LDA run on HfW₃Mo₂N₆ (hafnium tungsten molybdenum nitride) in No. 164 finished: volume = 10 Å³ per atom
GGA-PBEsol run on In2O3 in Pbca, +0.75% shear strain between [100] and [001] finished: mean electron effective mass = 0.15 electron masses [observed: unstrained In2O3 (Ia-3): electron mass = 0.3 m_e (crystalline)]
r²SCAN run on SnP (tin monophosphide) in No. 107, under biaxial strain of -3% in the (001) plane finished: density of states within about 0.2 eV of the Fermi level = 0.221 states/eV per atom, mean Fermi velocity = 14.51 10⁵ m/s
GGA-PBE run on WMoO6 in Cmm2, +1.5% uniaxial strain along [010] finished: lattice constant a = 10.80 Å, lattice constant b = 10.99 Å, lattice constant c = 3.902 Å, density = 5.389 g/cm³, shortest distance from Mo to its first shell of neighbours = 1.745 Å, mean transverse strain = -0.554 %
MACE-MPA-0 (machine-learned potential) run on ordered SrHf₀.₅Ti₀.₅O₃ in No. 38 finished: shear modulus (Hill average) = 78.70 GPa, Young's modulus (Hill average) = 197.5 GPa, Poisson's ratio (Hill average) = 0.255, longitudinal speed of sound in a polycrystal = 6.237 km/s, transverse speed of sound in a polycrystal = 3.578 km/s, elastic Debye temperature = 497.7 K
GGA-PBEsol run on ZnIn2O4 in Pnma, at 6 GPa finished: volume = 12 Å³ per atom
rev-vdW-DF2 run on ordered Sn₀.₇₅Ge₀.₂₅O in No. 12, P = 1.5 GPa finished: lattice constant a = 23.52 Å, lattice constant b = 4.502 Å, lattice constant c = 5.124 Å, density = 6.168 g/cm³, mean distance to the nearest neighbour = 2.076 Å, shortest distance from Ge to its first shell of neighbours = 1.915 Å
PW91 run on Ti₄O₅ (titanium oxide) in No. 87 finished: density of states within about 0.2 eV of the Fermi level = 0.446 states/eV per atom
GGA-PBEsol run on MgCd2Zn3O6 in Cm, +1.5% uniaxial strain along [001] finished: lattice constant a = 12.29 Å, lattice constant b = 3.321 Å, lattice constant c = 8.104 Å, density = 5.648 g/cm³, mean distance to the nearest neighbour = 2.006 Å, shortest distance from Cd to its first shell of neighbours = 2.159 Å
rigid-ion Morse (force field) run on cubic barium metatitanate in No. 221, under biaxial strain of -3% in the (110) plane finished: energy relative to the unstrained cell = 26.72 meV/atom, mean in-plane stress, positive in tension = -11.63 GPa
LDA run on CoSe (cobalt monoselenide) in No. 194, -1.2% [0001] uniaxial strain (remark: doubtful) finished: mean Fermi velocity = 3.351 10⁵ m/s
GGA-PBE run on Ba4Al2TaNbO12 in I4/mmm finished: bulk modulus = 154 GPa
GGA-PBEsol run on BaFCl in P4/nmm, -1.5% biaxial strain in the (100) plane finished: lowest optical phonon at the zone centre (negative if imaginary) = 81.22 cm⁻¹, mean electronic relative permittivity = 3.102, long-wavelength refractive index (mean over directions) = 1.761 [observed: unstrained BaFCl (tetragonal, P4/nmm): refractive index = 1.64 (at 589 nm)]
GGA-PBE run on BiScN₂ (bismuth scandium nitride) in No. 12, in the YScN₂ lattice finished: calculated band gap = 0.3 eV
r²SCAN run on Ba₂LaTaO₆ (barium lanthanum tantalum oxide) in No. 148 finished: volume = 16 Å³ per atom
r²SCAN run on MnO₂ (manganese(IV) oxide) in No. 102, under biaxial strain of +3% in the (001) plane finished: volume = 10 Å³ per atom [observed: unstrained MnO2 (P42/mnm): volume = 9.21 Å³/atom (diffraction)]
revPBE+U+D4 run on ordered Mg₀.₇₅Zn₀.₂₅O in No. 221 finished: mean electron effective mass = 0.28 electron masses
SevenNet-l3i5+D3(BJ) (machine-learned potential) run on Ga2NAs in P-4m2 (remark: doubtful: it relaxed to a cell whose proportions differ from the given one's by over 8%) finished: volume = 16 Å³ per atom
MACE-MPA-0 (machine-learned potential) run on ordered CoGa₀.₆Al₀.₄ in No. 166 finished: volume = 12 Å³ per atom
MACE-MPA-0 (machine-learned potential) run on Y3TaO7 in Cmme finished: volume = 13 Å³ per atom [observed: Y3TaO7 (C2221): volume = 13.17 Å³/atom (diffraction)]
GW (G₀W₀@PBE) run on anatase-type zirconium(IV) oxide, under biaxial strain of -2% in the (110) plane finished: calculated band gap = 5.6 eV [observed: ZrO2 (phase not stated): band gap = 5.8 eV (gate oxide)]
GGA-PBE run on greenockite (cadmium monosulfide), +1.5% biaxial strain in (0001), no Poisson relaxation finished: energy relative to the unstrained cell = 4.331 meV/atom, mean in-plane stress, positive in tension = 1.718 GPa
GGA-PBE run on TlAsGe₂N₄ in No. 82 finished: calculated band gap = 0.0 eV
GGA-PBE run on HfVS₄ (hafnium vanadium sulfide), two-dimensional crystal, in-plane εxx = εyy = +4% finished: net magnetic moment = 0.2 μB per atom